Computed values

hexagonal cadmium sulphide (CdS) (P6_3mc), under biaxial strain of -0.5% in the (10-10) plane by LDA → volume 24.3 Å³/atom; vs measured: unstrained CdS (F-43m): volume 24.81 Å³/atom (diffraction)
L11 CuNi (R-3m), pressure: 1.5 GPa by PBEsol (remark: doubtful) → net magnetic moment 0.05 μB/atom
HfZrV2Si4 (Pmmm) by optB86b-vdW → density of states within about 0.2 eV of the Fermi level 0.569 states/eV per atom
rhombohedral MgPbSeTe (R3m) by PBEsol → hole mass (harmonic mean over directions) 0.274 m_e
orthorhombic ordered WSe1.5Te0.5 (Pmm2) by HSEsol → calculated smallest direct gap 1.344 eV
monoclinic Sn4Cu9Ag3 (Pm), +1.5% [001] uniaxial strain by RPBE → calculated band gap 0.00 eV
tetragonal SnTiCa2O6 (P4/mmm) by r2SCAN → volume 12.3 Å³/atom
trigonal Ga2NP (P3m1) by PBEsol → lattice constant a 3.503 Å, lattice constant c 5.844 Å, density 4.930 g/cm³, mean distance to the nearest neighbour 2.065 Å
trigonal ZnMg2O3 (P3m1), under biaxial strain of -1.6% in the (0001) plane by r2SCAN → hole mass (harmonic mean over directions) 1.092 m_e, energy relative to the unstrained cell 3.930 meV/atom, mean in-plane stress, positive in tension -3.443 GPa
tetragonal zirconium silicon sulfide (ZrSiS) (P4/nmm), under biaxial strain of +1.6% in the (110) plane by PET-MAD-S 1.6 (machine-learned potential) → lowest optical phonon at the zone centre (negative if imaginary) 127.7 cm⁻¹
hexagonal GaCrMn2O5 (P6_3/mmc) by r2SCAN → net magnetic moment 1.44 μB/atom
tetragonal Ru2LaKSe6 (P4/mmm) by BLYP (remark: doubtful: it includes the strain energy of another functional's geometry) → formation energy -0.65 eV/atom
GeSiO4 (C2) by PBE → density 2.829 g/cm³, mean distance to the nearest neighbour 1.657 Å, lattice constant a 5.043 Å, lattice constant b 8.997 Å, lattice constant c 8.526 Å, β of the conventional cell 91.30 °
Si3Ge5 (Pmm2), +1.5% biaxial strain in the (100) plane, other dimensions held by Tersoff (force field) → lowest optical phonon at the zone centre (negative if imaginary) 116.3 cm⁻¹
tetragonal BiSi2NbO8 (I-4m2), +2.25% [001] uniaxial strain, lateral dimensions fixed by HSE06 → calculated smallest direct gap 1.993 eV
hexagonal GaBNAs (P-6m2) by r²SCAN+D3(BJ) → volume 16.1 Å³/atom